* Co4MoTi [#216]: EAM (force field) bulk modulus B0 166 GPa
* Pb2CGe [#186], +3.6% uniaxial strain along [1-100]: DFT-PBE density of electronic states g(E) within roughly 0.2 eV on either side of the Fermi level 0.397 states/eV per atom, E_strain 4.223 meV/atom, σ (uniaxial, tension positive) 1.554 GPa
* Sn2CGe [#160]: DFT-PBEsol density of electronic states g(E) within roughly 0.2 eV on either side of the Fermi level 0.164 states/eV per atom
* SnGe2Se2Te [#156], -0.75% uniaxial strain along [11-20]: DFT-PBEsol theoretical VBM–CBM gap 0.29 eV
* rutile NbO2 [#136]: revTPSS density of electronic states g(E) within roughly 0.2 eV on either side of the Fermi level 0.493 states/eV per atom
* ZnCoO2 [#166], started as R-3m: DFT-PBE density of electronic states g(E) within roughly 0.2 eV on either side of the Fermi level 0.643 states/eV per atom, mean magnitude of the group velocity on the Fermi surface 1.403 10⁵ m/s, degree of spin polarisation around EF -99.57 %, largest local magnetic moment (spin contribution) 2.534 μB
* PtNiAl3 [P3m1], -1.5% biaxial strain in the (11-20) plane: optB88-vdW density of electronic states g(E) within roughly 0.2 eV on either side of the Fermi level 0.207 states/eV per atom
* L12 FeNi3 [#221]: DFT-PBEsol Debye characteristic temperature from elastic data 519.5 K; vs experimental value: FeNi3 (phase not stated): Debye temperature 400 K (calorimetric, approximate value, specific heat)
* AlGaP2 [#160]: DFT (LDA) V/N 20.1 Å³ per atom
* AuCu3-type In3Sc [#221]: PET-OMAD-S (machine-learned potential) vL (polycrystal) 3.657 km s⁻¹, transverse wave speed cT in a polycrystalline solid 1.899 km s⁻¹, Debye characteristic temperature from elastic data 225.9 K
* HfWO5 [C2], +3.6% biaxial strain in the (100) plane: DFT-r2SCAN (remark: doubtful: two programs disagree under PBEsol) E_strain 25.39 meV/atom
* AlSc4N5 [#12]: MACE-MPA-0 (machine-learned potential) formation energy from the elements -1.75 eV per atom
* cubic ZrSrO3 [#221]: TPSS (remark: doubtful) mh* (harmonic average over directions) 1.252 mₑ
* Hf2GeSiO8 [#12]: LAK V/N 10.7 Å³ per atom
* Zn3CdS4 [#215]: DFT (LDA) theoretical Eg^dir 1.585 eV; vs experimental value: Cd0.25Zn0.75S (alloy, P63mc): band gap 3.2 eV (film, optical absorption)
* ZrGeSiO6 [P2]: rigid-ion Morse (force field) lowest zone-center optical phonon frequency (negative if imaginary) -39.01 cm^-1